[PET-OMat-S (machine-learned potential)] germanium monoselenide, two-dimensional (2D) nanosheet: ΔEf = -0.21 eV atom⁻¹
[PBE] Zr3Si3N8 in P-6, -0.8% biaxial strain in the (0001) plane: length of lattice vector a = 8.331 Å, c = 3.187 Å, volumetric mass density = 4.074 g/cm3, average nearest-neighbor distance ⟨dNN⟩ = 1.840 Å, minimum distance from Zr to its nearest neighbors = 2.007 Å, distance from zirconium to the furthest atom in its first coordination sphere = 2.116 Å
[PET-OMat-S (machine-learned potential)] V6CoNi in Pm-3, [001] axis strained uniaxially by +3%: average volume per atom = 12.8 Å³/atom
[BLYP] CSi3O8 in P3m1: CBM effective mass = 0.61 mₑ
[PET-OMat-S (machine-learned potential)] TiMoCr2 in Fm-3m: shear modulus (VRH average) = 53.99 GPa, isotropic Young's modulus in the Voigt–Reuss–Hill (VRH) scheme = 148.6 GPa, second-order elastic constant C11 = 309.7 GPa, second-order elastic constant C12 = 146.4 GPa, second-order elastic constant C44 = 40.67 GPa, ν_VRH = 0.377
[vdW-DF-cx] ordered AlP0.5As0.5 in R3m: ΔEf = -0.55 eV atom⁻¹
[LDA] Sc2Ge2S5 in P-3m1 (remark: doubtful: it includes the strain energy of another functional's geometry): ΔEf = -1.25 eV atom⁻¹
[PET-MAD-S 1.6 (machine-learned potential)] ZrV5CN5 in P3m1: K0 = 274 GPa
[MACE-MPA-0 (machine-learned potential)] CoFe in Cm, [100] axis strained uniaxially by +0.8%: average volume per atom = 11.7 Å³/atom; vs measured: unstrained CoFe (Pm-3m): volume 11.66 Å³/atom (diffraction)
[PBE] ScInO3 in Pm-3m: N(E) within ~0.2 eV of EF = 0.496 states/eV per atom
[r2SCAN] nickel titanium oxide in R3c, (0001) biaxial strain, ε = +1%: average volume per atom = 10.1 Å³/atom; vs measured: unstrained NiTiO3 (R-3): volume 10.11 Å³/atom (diffraction)
[PBEsol] LuAuSn in F-43m, at 2 GPa: frequency of the lowest Γ-point optical mode (negative values denote imaginary frequencies) = 140.9 cm^-1